Calculated properties

Ba₂PbTiO₆ [Fm3̄m]; HSE; theoretical VBM–CBM gap 2.94 eV
C₆H₁₀INO₂ [P1̄], P = 2 GPa; r2SCAN+rVV10 (remark: doubtful); directionally averaged hole effective mass (harmonic mean) 2.779 m₀
PbTe [P63/mmc], +2% uniaxial strain along [0001]; r²SCAN; average volume per atom 35.6 Å³/atom [measured: unstrained PbTe (Fm-3m): volume 33.36 Å³/atom (120 K, diffraction)]
C3H3IO2 [Cmce], at 2 GPa; HSE06+D3(BJ); theoretical VBM–CBM gap 3.31 eV
Co3Cu2AgIn2 [R3m]; r²SCAN; near-Fermi-level density of states (DOS, window half-width ≈ 0.2 eV) 0.522 states/eV per atom; spin polarization ratio near the Fermi energy -43.68 %; largest atomic spin magnetic moment 1.796 Bohr magnetons
PbCdSTe [R3m], P = 1 GPa; GGA-PBEsol; average volume per atom 25.8 Å³/atom
Cs2Zn2AsP [P-6m2]; r2SCAN0; theoretical VBM–CBM gap 1.79 eV
Pu2C3-type Y₂C₃, P = 16 GPa; PBEsol+SOC; near-Fermi-level density of states (DOS, window half-width ≈ 0.4 eV) 0.347 states/eV per atom
ordered Si₀.₅Sn₀.₅ [P6₃mc]; DFT-LDA; relative energy E_rel (reference: P3m1 structure) 14.05 meV per atom
BaPdZn3 [Pm-3m], at 6 GPa; HSE; near-Fermi-level density of states (DOS, window half-width ≈ 0.2 eV) 0.343 states/eV per atom
CuSnBi [P4̄3m]; r²SCAN; average volume per atom 24.3 Å³/atom
K₂Li₂HfSe₄ [C2/m]; rev-vdW-DF2 (remark: doubtful: it includes the strain energy of another functional's geometry); ΔH_f -1.35 eV atom⁻¹
TiSn₂Pt₂S₁₀ [P3m1]; rev-vdW-DF2 (remark: doubtful: the gap is so narrow that the bands may be crossed or inverted); theoretical VBM–CBM gap 0.09 eV
LuTaSe₄ [P2/c]; PBE0; strong-absorption edge at α = 10 × 10⁴ cm⁻¹ 2.407 eV; reflectance at 589 nm 33.36 %; refractive index n (λ = 589 nm) 3.734; k (589 nm) 0.045; refractive index n (λ = 193 nm) 2.434; k (193 nm) 2.035
C₁₀H₇Sb₃ [P1̄]; HSE06+D3; theoretical VBM–CBM gap 1.48 eV
Cu₄FeSi₂S₇ [C2]; TASK (remark: not the ground state; doubtful); electron effective mass m* 4.54 m₀